| crystal | symmetry | system | method | remark | result | experimental value |
|---|---|---|---|---|---|---|
| MgSnCTe | R3m, no. 160 | - | rSCAN | - | density of states within about 0.2 eV of the Fermi level 0.083 states/eV per atom | - |
| Fe3PdN | Pm-3m, no. 221 | - | DFT (PBE) | - | density of states within about 0.2 eV of the Fermi level 0.808 states/eV per atom; spin polarisation near the Fermi level -63.07 %; largest spin moment on one atom 2.366 μB | - |
| Na2TaNbS6 | R3 | - | SevenNet-0 (machine-learned potential) | - | elastic constant C11 56.96 GPa; elastic constant C12 39.21 GPa; elastic constant C13 31.28 GPa; elastic constant C33 62.04 GPa; elastic constant C44 -6.73 GPa | - |
| SnSi4CGe4 | Cm | - | PBEsol+SOC | - | density of states within about 0.2 eV of the Fermi level 0.077 states/eV per atom | - |
| SnSi5C6 | Cm, no. 8 | (001)-plane biaxial strain: -3.6%, cell clamped out of plane | hybrid DFT (HSE06) | - | calculated band gap 2.68 eV | - |
| TiSiC2 | P6_3mc, no. 186 | biaxial ε_∥ = -0.8%, (11-20) plane | SCAN | doubtful | hole mass (harmonic mean over directions) 1.487 m_e | - |
| YAlGe | Cmcm, no. 63 | - | vdW-DF-C09 | - | density of states within about 0.2 eV of the Fermi level 0.259 states/eV per atom | - |
| ZrSi2O6 | C2, no. 5 | -1% [100] uniaxial strain | PET-OMAD-S (machine-learned potential) | - | energy relative to the unstrained cell 0.248 meV/atom; uniaxial stress, positive in tension -0.500 GPa | - |
| LuYO3 | P3m1, no. 156 | biaxial ε_∥ = +2%, (0001) plane | DFT (PBE) | - | energy relative to the unstrained cell 9.004 meV/atom; mean in-plane stress, positive in tension 5.285 GPa | - |
| CrAsO4F | Pnma, no. 62 | - | PBE+U | - | largest spin moment on one atom 2.180 μB | - |
| CuO (copper monoxide) | P4_2/mmc, no. 131 | biaxial ε_∥ = -0.75%, (001) plane | DFT (PBE) | without LO-TO splitting | highest zone-center phonon 518 cm⁻¹ | unstrained CuO (monoclinic (tenorite), C2/c): highest zone-centre phonon = 625 cm⁻¹ (powder, 300 K, Raman spectroscopy) |
| Na2InCl3 | P-3m1 | - | PET-OMAD-S (machine-learned potential) | - | formation energy -1.46 eV per atom | - |